First-principles data

Crystal  Symmetry  Functional  Remark  Result  measured
MgIrSb  F-43m  DFT-r2SCAN  -  E_f -0.45 eV/atom  -
Ag1 Au2 Ca1 Zn2  P3̄m1, #164  BEEF-vdW  without LO-TO splitting  highest optical phonon frequency at Γ 178 cm-1  -
barium hexafluorogermanate  R3̄m, #166  PET-MAD-S 1.6 (machine-learned potential)  -  E_f -3.40 eV/atom  -
H4 K4 Pd1 Pt1  Cmmm, #65  PET-MAD-S 1.6 (machine-learned potential)  -  E_f -0.34 eV/atom  -
HfB  Cmcm  revTPSS  doubtful: it includes the strain energy of another functional's geometry  E_f -0.82 eV/atom  HfB (phase not stated): formation enthalpy -1.02 eV/atom (298 K)
Li1 P1 S1 Se1  Pm, #6  vdW-DF2  -  E_f -0.68 eV/atom  -
As1 Mo2 P1  Pmn2₁, #31  SG4  -  E_f -0.51 eV/atom  -
CaPd2GeSi  I4mm  BLYP  -  E_f -0.69 eV/atom  -
Au1 Pd4  I4/mmm, #139  EAM (force field)  without LO-TO splitting  highest optical phonon frequency at Γ 178 cm-1  -
F2 Se1 Te1 Y2  C2/m, #12  DFT-PBEsol  doubtful  mean high-frequency relative permittivity 7.014; directionally averaged long-wavelength refractive index 2.648  -
germanium  C2/m, #12  DFT-r2SCAN  -  atomic volume 23.8 A^3/atom  Ge (Fd-3m): volume 22.64 Å³/atom (298 K, diffraction)
Sn6STe5  C2/m  optB88-vdW  doubtful: the gap is so narrow that the bands may be inverted  electron effective mass m* 0.10 m_e  -
Fe2 Mn1 Si1  Fm3̄m, #225  MS2  -  computed electronic band gap 0.00 eV  -
Al3 As2 Ga5 N6  P3m1, #156  MACE-MPA-0 (machine-learned potential)  -  lowest optical phonon frequency at Γ (imaginary shown as negative) 35.58 cm-1  -
cubic titanium trialuminide  -  r2SCAN+SOC  -  computed electronic band gap 0.00 eV  TiAl3 (phase not stated): band gap 0 eV (metallic, no gap)
Mo1 V4 Zr1  F4̄3m, #216  DFT-PBEsol  -  room-temperature resistivity 110.2 μΩ-cm  -